Simulation summary

## Mo-Co compound Mo3Co [Pm-3n]
DFT-PBEsol results
remark: doubtful
net magnetic moment μ: 0.33 μ_B/atom

## Cr-Fe-Co-Pb compound CrFeCoPb [F-43m]
PBEsol+SOC results
net magnetic moment μ: 0.77 μ_B/atom

## rubidium scandium manganese chloride RbScMnCl6 [P312]
DFT (LDA) results
net magnetic moment μ: 0.56 μ_B/atom

## W-Cu compound WCu5 [R32], fixed WPt5 cell
hybrid DFT (HSE06) results
net magnetic moment μ: 0.37 μ_B/atom

## scheelite ErVO4
DFT (r2SCAN) results
net magnetic moment μ: 0.50 μ_B/atom

## Ni2Cl5F3 [Cm], fixed Pd2Cl5F3 cell
DFT-PBEsol results
net magnetic moment μ: 0.20 μ_B/atom

## Fe-Co-Ni-Pd compound Fe6Co2NiPd3 [C2/m]
DFT (LDA) results
net magnetic moment μ: 1.70 μ_B/atom

## Pd-Rh-Co compound PdRh3Co6 [Amm2]
DFT (r2SCAN) results
net magnetic moment μ: 1.40 μ_B/atom

## Mo-Co compound MoCo2 [Fd-3m]
DFT-PBEsol results
net magnetic moment μ: 0.38 μ_B/atom

## FePt [Amm2]
AM05 results
net magnetic moment μ: 1.64 μ_B/atom
measured: FePt (P4/mmm): saturation moment per atom = 1.7 μB (magnetization)

## Fe-Rh-Al compound FeRh3Al2 [P4/mmm], uniaxial [100] strain of +3%
optPBE-vdW results
net magnetic moment μ: 0.68 μ_B/atom

## InVO2 [R-3m]
PBEsol+SOC results
net magnetic moment μ: 0.43 μ_B/atom

## Hf-Ru-Co-Zn compound HfRuCoZn [F-43m], fixed HfRuCoAl cell
DFT (r2SCAN) results
net magnetic moment μ: 0.09 μ_B/atom

## Ni2Ag3 [R-3m]
rVV10 results
remark: doubtful
net magnetic moment μ: 0.08 μ_B/atom

## Pd-Fe-Zn compound Pd3FeZn2 [P4/mmm], fixed Pd3FeCu2 cell
DFT (r2SCAN) results
net magnetic moment μ: 0.60 μ_B/atom

## VAu5 [P2/m], +0.75% biaxial strain in the (001) plane
HSEsol results
net magnetic moment μ: 0.00 μ_B/atom